Calculated properties

crystal; symmetry; system; method; remark; result; expt.
CdI2 (cadmium iodide); -; ultrathin sheet; r²SCAN; -; E_vac − E_VBM 6.70 eV; -
CdZnSeTe; R3m, #160; -1.2% isotropic strain within the (10-10) plane; GGA-PBE; -; "total energy per atom referenced to zero strain 1.453 meV per atom; half-trace of the in-plane stress tensor (compression negative) -0.900 GPa"; -
GeSiO4; C2221; -; GGA-PBEsol; -; "a 7.075 Å; b 7.080 Å; lattice constant c 7.013 Å; crystallographic density Dx 3.114 g/cm3; mean nearest-neighbour (NN) spacing 1.649 Å"; -
fcc cobalt; -; -; GGA-PBE; -; net magnetic moment μ 1.63 Bohr magnetons per atom; saturation moment per atom = 1.74 μB (fcc, saturation magnetization)
ZnMnO2; C2/m; -; GGA-PBE; -; largest atomic spin magnetic moment 4.397 μ_B; -
ordered Ga0.5Al0.5Sb; Pmc2_1, #26; -; GGA-PBE; -; maximum first-shell bond length around aluminum 2.705 Å; -
TiMoAlC; P-3m1, #164; +2% isotropic strain within the (0001) plane; GGA-PBEsol; -; cell volume per atom 13.6 Å³/atom; -
δ-AuSn; -; -; PET-OMAD-S (machine-learned potential); -; cell volume per atom 22.5 Å³/atom; volume = 22.35 Å³/atom (diffraction)
RbKS3; Cmc21; -; MACE-MPA-0 (machine-learned potential); -; cell volume per atom 30.6 Å³/atom; -
NaHgBr2; R-3m, #166; -; LAK; -; "density of states within about 0.2 eV of the Fermi energy 1.008 states/eV per atom; Fermi-surface average of vF 1.730 10⁵ m/s"; -
BaCaGe2O6; P4/mmm; -; MACE-MPA-0 (machine-learned potential); without LO-TO splitting; highest Γ-point phonon frequency 720 cm-1; -
LiLaBi2O7; I-4m2, #119; -; MACE-MPA-0 (machine-learned potential); without LO-TO splitting; highest Γ-point phonon frequency 586 cm-1; -
HfTi2Si3; Cmmm, #65; -; PET-OMAD-S (machine-learned potential); -; enthalpy of formation -0.56 eV atom⁻¹; -
wurtzite GaN; P63mc; +1% uniaxial strain along [1-100]; GFN1-xTB (tight binding); -; "total energy per atom referenced to zero strain 0.596 meV per atom; stress along the uniaxial loading direction (positive for tension) 1.463 GPa"; -
fcc molybdenum; -; -; rSCAN; -; "density of states within about 0.2 eV of the Fermi energy 1.189 states/eV per atom; Fermi-surface average of vF 5.664 10⁵ m/s"; -
CuCl2 (copper(II) chloride); P4/mmm, #123; -; r²SCAN+D4; doubtful; density of states within about 0.2 eV of the Fermi energy 0.478 states/eV per atom; -
RuNiSi4; R-3m, #166; -; GGA-PBEsol; -; "a 3.862 Å; lattice constant c 19.38 Å; crystallographic density Dx 5.416 g/cm3; mean nearest-neighbour (NN) spacing 2.352 Å; min. Ni–1NN distance 2.325 Å; maximum first-shell bond length around nickel 2.364 Å"; -
rock-salt LiCl; Fm-3m; -; GGA-PBE; -; bulk modulus K 32 GPa; bulk modulus = 32.4 GPa
Ni (nickel); -; at 3 GPa; ADP (force field); -; cell volume per atom 10.7 Å³/atom; Ni (Fm-3m) at ambient pressure: volume = 10.94 Å³/atom (diffraction)
Li2SnCSiO7; P2_1/m, #11; -; r²SCAN; -; CBM effective mass 0.61 m0; -
natrite (sodium carbonate); -; +2.4% isotropic strain within the (100) plane; GGA-PBE; -; "a 8.828 Å; b 5.468 Å; lattice constant c 6.291 Å; crystallographic density Dx 2.372 g/cm3; mean nearest-neighbour (NN) spacing 1.692 Å; min. Na–1NN distance 2.351 Å"; "Na2CO3 (C2/m): a = 8.92, b = 5.245, c = 6.05 Å (single crystal, 295 K, single-crystal X-ray diffraction, on the paper's own axes); unstrained Na2CO3 (C2/m): density = 2.53 g/cm³ (printed as specific gravity)"
In3BN4; P3m1; -; GGA-PBEsol; -; enthalpy of formation 0.16 eV atom⁻¹; -
AlB3N4; Pmm2; -; HSE; -; theoretical minimum direct band gap 4.281 eV; -
Cs3CuCrO4; Amm2, #38; -; PBE+U; -; enthalpy of formation -1.50 eV atom⁻¹; -